Computed values

SiB6 [Pm-3m] / DFT (r2SCAN) / atomic volume: 10 Å³/atom; vs measured: volume 10.06 Å³/atom (diffraction)
L12-ordered Au3Cu / EAM (force field) / atomic volume: 16 Å³/atom; vs measured: volume 17.07 Å³/atom (diffraction)
GaAs (gallium(III) arsenide), at 2 GPa / DFT (r2SCAN) / atomic volume: 22 Å³/atom; vs measured: GaAs (F-43m) at ambient pressure: volume 22.59 Å³/atom (diffraction)
ZnSe (zinc(II) selenide), -1% biaxial strain in the (001) plane / DFT (PBE) / atomic volume: 23 Å³/atom; vs measured: unstrained ZnSe (F-43m): volume 22.76 Å³/atom (diffraction)
CaC2-I [I4/mmm], at 20 GPa / r2SCAN+D3(BJ) / atomic volume: 13 Å³/atom; vs measured: CaC2 (P-1) at ambient pressure: volume 16.32 Å³/atom (diffraction)
rock-salt zirconium mononitride / TPSS / atomic volume: 12 Å³/atom; vs measured: volume 11.99 Å³/atom (diffraction)
NiAs-type AuSn, at 2 GPa / PBEsol+D3(BJ) / atomic volume: 21 Å³/atom; vs measured: AuSn (P63/mmc) at ambient pressure: volume 22.35 Å³/atom (diffraction)
LiInSe2 (lithium indium selenide) [R-3m, no. 166] / r2SCAN+D4 / atomic volume: 21 Å³/atom
Nb3Sb [Pm-3n, no. 223] / DFT (PBEsol) / atomic volume: 18 Å³/atom; vs measured: volume 18.19 Å³/atom (diffraction)
alpha-germanium monotelluride / MACE-MPA-0 (machine-learned potential) / atomic volume: 29 Å³/atom; vs measured: GeTe (Fm-3m): volume 27.27 Å³/atom (diffraction)
B2 YZn [Pm-3m, no. 221], +2% biaxial strain in the (001) plane / DFT (PBEsol) / atomic volume: 22 Å³/atom; vs measured: unstrained YZn (Pm-3m): volume 22.90 Å³/atom (diffraction)
TiNi2Al [Fm-3m] / PET-OMAD-S (machine-learned potential) / atomic volume: 12 Å³/atom
A15 Nb3Au / r2SCAN+SOC / atomic volume: 18 Å³/atom; vs measured: volume 17.66 Å³/atom (diffraction)
ordered Hf0.5Zr0.5C [P4/mmm, no. 123] / DFT (r2SCAN) / atomic volume: 13 Å³/atom
TaV [Pm-3m, no. 221] / DFT (LDA) / atomic volume: 15 Å³/atom
Pt (platinum), -1.5% biaxial strain in the (001) plane / SevenNet-l3i5 (machine-learned potential) / atomic volume: 16 Å³/atom; vs measured: unstrained Pt (Fm-3m): volume 15.09 Å³/atom (diffraction)
epsilon-TiH2 [I4/mmm], at 7.5 GPa / DFT (PBE) / atomic volume: 7 Å³/atom; vs measured: TiH2 (I4/mmm) at ambient pressure: volume 7.25 Å³/atom (diffraction)
MgMoN2 [P63/mmc], at 8 GPa / PET-OMat-S (machine-learned potential) / atomic volume: 9 Å³/atom; vs measured: MgMoN2 (P63/mmc) at ambient pressure: volume 9.68 Å³/atom (298 K, diffraction)
L21 ScCu2Al / DFT (PBEsol) / atomic volume: 14 Å³/atom
KScO2 [R-3m, no. 166] / PET-OMAD-S (machine-learned potential) / atomic volume: 13 Å³/atom
Al3P2As [Imm2, no. 44] / TPSS / atomic volume: 21 Å³/atom
Sn [Fm-3m] / DFT (r2SCAN) / atomic volume: 27 Å³/atom; vs measured: Sn (I41/amd): volume 27.06 Å³/atom (298 K, diffraction)
TiWAlC [P-6m2, no. 187] / revPBE / atomic volume: 14 Å³/atom
Heusler ScPd2In [Fm-3m, no. 225] / rev-vdW-DF2 / atomic volume: 18 Å³/atom
α-quartz silicon dioxide, at 8 GPa / non-SCC DFTB (tight binding) / atomic volume: 10 Å³/atom; vs measured: SiO2 (P3221) at ambient pressure: volume 13.03 Å³/atom (diffraction)
CdTe (cadmium telluride), +3% uniaxial strain along [001] / DFT (r2SCAN) / atomic volume: 36 Å³/atom; vs measured: unstrained CdTe (F-43m): volume 34.01 Å³/atom (diffraction)
ordered Ga0.5Al0.5P [P3m1, no. 156], +2% biaxial strain in the (0001) plane / PBEsol+D3 / atomic volume: 21 Å³/atom
TiN (titanium mononitride), +0.5% biaxial strain in the (110) plane / DFT (PBEsol) / atomic volume: 9 Å³/atom; vs measured: unstrained TiN (Fm-3m): volume 9.51 Å³/atom (diffraction)
In3BN4 [R-3m, no. 166] / rev-vdW-DF2 / atomic volume: 11 Å³/atom
cubic perovskite cesium magnesium fluoride / WC / atomic volume: 15 Å³/atom
AlCu [R-3m, no. 166] / DFT (PBEsol) / atomic volume: 13 Å³/atom; vs measured: AlCu (C2/m): volume 14.03 Å³/atom (diffraction)
rock-salt barium selenide, +2% biaxial strain in the (001) plane / SCAN / atomic volume: 38 Å³/atom; vs measured: unstrained BaSe (Fm-3m): volume 35.94 Å³/atom (diffraction)